Simulation summary

crystal, space group, system, theory, result, lab value
NaCuSe2, #58, -, hybrid DFT (HSE06), theoretical least direct gap 1.48 eV, -
NaBiO2, #15, (010) surface plane, DFT (r2SCAN), ionization energy 4.4 eV, -
Rb2ZrTe3, P21/c, -, diffusion Monte Carlo on cohesion (with LDA's fixed nodes), cohesive energy by diffusion Monte Carlo 3.71 eV per atom, -
Ag3SbTe3, #62, -, r2SCAN+D4, bulk modulus 16 GPa, -
Cu2CoO4, #227, -, HSEsol, theoretical least direct gap 1.85 eV; density 6.11 g/cm³; energy above competing phases 154 meV/atom, -
BaCaMgP2, #36, -, "diffusion Monte Carlo on cohesion (with LDA's fixed nodes, against r2SCAN+rVV10)", correction by diffusion Monte Carlo to the cohesive energy -0.35 eV per atom, -
ZrVF6, #225, -, r2SCAN+U, net moment 0.0 μB/atom, -
Pb2SiSe4, #14, -, hybrid DFT (HSE06), theoretical band gap 2.2 eV, -
As4S3, #62, (100) surface plane, r2SCAN+rVV10, surface energy 0.2 J/m2, -
LiSc2O3, #12, -, DFT (r2SCAN), density 3.90 g/cm³; energy above competing phases 56 meV/atom; cohesive energy 6.21 eV/atom; states at Fermi level 0.33 per eV per atom, -
FeB-type ThSi, -, -, DFT (r2SCAN), volume 24 Å³/atom, volume 24.08 Å³/atom (diffraction)
orthorhombic perovskite YInO3, -, -, the RPA on formation and cohesion (on r2SCAN's orbitals), cohesive energy by the RPA 5.67 eV per atom, -
triclinic Na4P4O12·4H2O, -, -, hybrid DFT (HSE06), theoretical band gap 7.2 eV, -
double perovskite La2MnTiO6, -, -, r2SCAN+U, shear modulus 72 GPa; Young's modulus 188 GPa, -
ZrFe3Ge2, P6/mmm, -, DFT (r2SCAN), density 7.66 g/cm³; energy above competing phases 84 meV/atom; cohesive energy 4.83 eV/atom; states at Fermi level 0.24 per eV per atom, -
α-Co2P2O7, #14, -, r2SCAN+U, bulk modulus 131 GPa, -
Co2FeO4, Imma, -, DFT (r2SCAN), bulk modulus 202 GPa, -
La2CCl, R-3m, -, DFT (r2SCAN), energy of formation -1.3 eV/atom, -
L12 Mn3Ir, #221, -, DFT (r2SCAN), density 10.66 g/cm³; energy above competing phases -57 meV/atom; cohesive energy 4.57 eV/atom; states at Fermi level 0.37 per eV per atom, "density 11070 kg/m³, or 11.07 g/cm³ (L12 (AuCu3 type))"
ThHg2Sn, #225, (331) surface plane, DFT (r2SCAN), surface energy 0.5 J/m2, -
Ti2ZnAl, #123, -, DFT (r2SCAN), shear modulus 73 GPa; Young's modulus 182 GPa, -
Cu8Ga, #139, -, DFT (r2SCAN), energy of formation 0.0 eV/atom, -
Zr5Mn, #65, -, DFT (r2SCAN), volume 21 Å³/atom, -
Ti2Pd3, #63, -, DFT (r2SCAN), shear modulus 41.9 GPa; Young's modulus 116 GPa, -